Crystal, Space group, System, Method, Remark, Top optical phonon [cm⁻¹], observed
InGa2Sb3, I-4m2, -, PET-OMAD-S+D3(BJ) (machine-learned potential), without LO-TO splitting, 216, -
CdZnTe2, P3m1, -2% uniaxial strain parallel to [11-20], MACE-MPA-0 (machine-learned potential), without LO-TO splitting, 157, -
rock-salt NbC, Fm-3m, at a pressure of 4.5 GPa, RPBE, without LO-TO splitting, 527, "NbC (Fm-3m) at ambient pressure: zone-centre TO phonon = 17 THz (zone-centre optical mode, TO and LO not distinguished)"
hexagonal BaTiO3, P63/mmc, +2% uniaxial strain along [1-100], DFT (PBE), without LO-TO splitting, 730, "unstrained BaTiO3 (tetragonal perovskite, P4mm): highest zone-centre phonon = 520 cm⁻¹ (powder, 300 K, Raman spectroscopy)"
B1 SiC, -, +2.4% uniaxial strain parallel to [111], DFT (PBEsol), without LO-TO splitting, 413, "unstrained SiC (3C (zinc blende), F-43m): highest zone-centre phonon = 797.5 cm⁻¹ (292 K, FTIR reflectance)"
InGaS2, R3m, on the lattice of InGaSe2, PBE+D3(BJ), without LO-TO splitting, 289, -
In4Al2P3As3, Pmm2, -, DFT (PBEsol), without LO-TO splitting, 392, -
SnSiGe2, R3m, -, DFT (PBE), without LO-TO splitting, 367, -
TaMoC2, Pmm2, -, SevenNet-l3i5 (machine-learned potential), without LO-TO splitting, 550, -
YScN2, P4/mmm, -, RPBE, without LO-TO splitting, 509, -
CdHgSeTe, P3m1, -, PET-MAD-S 1.6 (machine-learned potential), without LO-TO splitting, 170, -
GaAlN2, R3m, +2% biaxial strain in the (0001) plane, DFT (PBE), without LO-TO splitting, 679, -
TaNbN2, Imm2, -, PET-MAD-S 1.6 (machine-learned potential), without LO-TO splitting, 624, -
KBrF6, R-3, -, vdW-DF-C09, without LO-TO splitting, 531, "highest zone-centre phonon = 566 cm⁻¹ (powder, Raman spectroscopy at room temperature)"
WRe, Cmmm, +2% biaxial strain in the (100) plane, DFT (PBE), "doubtful: differences from other cells or methods may come from unequal k-meshes, smearings or other settings; without LO-TO splitting", 189, -
Au2PdPbO4, I-4m2, -, DFT (PBE), without LO-TO splitting, 448, -
Ga3AlP4, P3m1, -, DFT (PBEsol), without LO-TO splitting, 443, -
Ga2S3, R-3c, "ε_biax = +3.6% in the (0001) plane, all other strains zero", CHGNet 0.3.0 (machine-learned potential), without LO-TO splitting, 328, "unstrained Ga2S3 (Cc): highest zone-centre phonon = 407 cm⁻¹ (powder, Raman scattering)"
NbP, I41md, +1.5% uniaxial strain along [001], optB88-vdW, without LO-TO splitting, 371, "unstrained NbP (non-centrosymmetric body-centred tetragonal (NbAs type), I41md): highest zone-centre phonon = 389.2 cm⁻¹ (single crystal, 300 K, polarized micro-Raman)"
SnSiO4, Cmmm, -, r2SCAN meta-GGA, without LO-TO splitting, 859, -
Cd5Hg3Te8, Cm, -, PET-OMAD-S (machine-learned potential), without LO-TO splitting, 153, -
WTe2, -, two-dimensional crystal, DFT (PBE), without LO-TO splitting, 240, -
SnSeTe, -, "two-dimensional crystal, biaxial in-plane strain ε = +2.4%", DFT (PBEsol), without LO-TO splitting, 211, -
ZrTaNb2N4, P-6m2, -, PET-MAD-S 1.6 (machine-learned potential), without LO-TO splitting, 682, -